DFT results

wurtzite CdSe in P63mc by HSEsol (remark: the highest polar mode's) -> TO phonon at Γ 173 cm⁻¹ [measured: zone-centre TO phonon 164 cm⁻¹ (wurtzite, A1)]
Cu3Au-type Pd3Pb by PBE -> volume 17 Å³/atom [measured: volume 16.16 Å³/atom (diffraction)]
Bi3O4Cl in C2/c, at the r²SCAN equilibrium geometry by CAM-B3LYP -> calculated least direct gap 6.49 eV
Na2MnGe2Se6 in I4/mcm, structure relaxed with r2SCAN+rVV10 by LC-ωPBE -> calculated least direct gap 7.15 eV
monoclinic TaNi3 by RPBE -> lattice constant a 4.580 Å, lattice constant b 5.166 Å, lattice constant c 8.718 Å, cell angle β 100.82 degrees [measured: a = 4.532, b = 5.125, c = 8.632 Å (quoted cell, on the paper's own axes)]
stannite Cu2ZnSnSe4, at the r²SCAN equilibrium geometry by HSE06 -> calculated band gap 0.6 eV [measured: Cu2ZnSnSe4 (kesterite, I-4): band gap 1.0 eV (approximate value)]
Ba2HgS5 in Pnma by BEEF-vdW -> calculated band gap 1.7 eV
chalcopyrite CuGaS2 in I-42d by r²SCAN -> bulk modulus 86 GPa [measured: bulk modulus 94 GPa (chalcopyrite)]
V2GeC in P63/mmc by r²SCAN -> elastic constant C33 303 GPa, elastic constant C44 163 GPa, elastic constant C66 84.6 GPa
LaOBr in P4/nmm by r²SCAN -> volume 22 Å³/atom [measured: volume 21.31 Å³/atom (diffraction)]
Ag2MoO4 in Fd-3m by revPBE+D3 (remark: D3 may have made this false) -> highest phonon at Γ with LO-TO splitting 843 cm⁻¹
Tl2TeBr6 in P4/mnc by MS2 -> calculated band gap 2.3 eV [measured: optical gap 2.06 eV (optical)]
SrCu2O2 in I41/amd by r2SCAN+D3 -> formation energy -1.5 eV/atom
LiN3 in C2/m by revPBE -> isotropic shear modulus 10.4 GPa, isotropic Young's modulus 27.8 GPa, isotropic Poisson's ratio 0.340, elastic constant C11 37.0 GPa, elastic constant C12 20.3 GPa, elastic constant C13 10.7 GPa
YbIn3 in Pm-3m by LDA -> lattice constant a 4.490 Å [measured: a = 4.616 Å (ordered Cu3Au type)]
monoclinic NaSbS2 in C2/c, at the r²SCAN equilibrium geometry by DD-RSH-CAM with spin-orbit coupling -> calculated band gap 1.8 eV [measured: optical gap 1.73 eV (at room temperature, by diffuse reflectance, on a powder)]
CoSb3 in Im-3 by PBEsol (remark: without LO-TO splitting) -> highest zone-center phonon 275 cm-1 [measured: highest zone-centre phonon 275 cm⁻¹ (skutterudite, highest infrared-active F_u mode, far-infrared spectroscopy)]
Pd2HfIn in Fm-3m by RPBE -> volume 18 Å³/atom
AlSb by optB86b-vdW -> volume 30 Å³/atom [measured: volume 28.86 Å³/atom (diffraction)]
trippkeite CuAs2O4 by LDA -> lattice constant a 8.430 Å, lattice constant c 5.506 Å [measured: a = 8.592, c = 5.573 Å (diffraction)]
AlB2-type MgB2 in P6/mmm by revPBE -> bulk modulus 143 GPa [measured: bulk modulus 143.9 GPa (ceramic, resonant ultrasound spectroscopy)]
K3SmAs2S8 in C2/c by PBEsol (remark: 4f levels left out) -> calculated band gap 1.6 eV [measured: band gap 2.2 eV (UV/vis/NIR spectroscopy)]
Gd3Ga5O12 in Ia-3d by HSE06+D3 -> volume 12 Å³/atom [measured: volume 11.87 Å³/atom (diffraction)]
CaZnOS in P63mc by vdW-DF3-opt2 -> calculated band gap 2.7 eV [measured: band gap 4.27 eV (powder, diffuse reflectance)]
BaZnOS in Cmcm by optB86b-vdW -> formation energy -2.0 eV/atom
beta-K2SO4-type Tl2SeO4 by r2SCANh -> elastic constant C33 27.7 GPa, elastic constant C44 5.4 GPa, elastic constant C66 8.7 GPa
farringtonite Mg3(PO4)2 by optB86b-vdW -> volume 12 Å³/atom [measured: volume 12.24 Å³/atom (296 K, diffraction)]
C15 HfMo2 by PET-OMATPES (a learned potential that was trained on r2SCAN), at its own relaxed structure and not DFT's -> volume 18 Å³/atom [measured: volume 18.13 Å³/atom (diffraction)]
cubic VO, lattice parameters and atomic positions from r2SCAN+U by CAM-B3LYP -> calculated band gap 6.8 eV
α-Mg3Bi2 in P-3m1 by r²SCAN -> cohesive energy 2.26 eV per atom
Ag2Mo2O7 in P-1, on the r2SCAN+rVV10 structure by r²SCAN (remark: of the electrons alone, at long wavelengths) -> refractive index 2.39, birefringence 0.254
AgAlTe2 in I-42d, structure relaxed with r2SCAN+rVV10 by QSGW -> calculated band gap 2.7 eV [measured: band gap 2.35 eV (chalcopyrite)]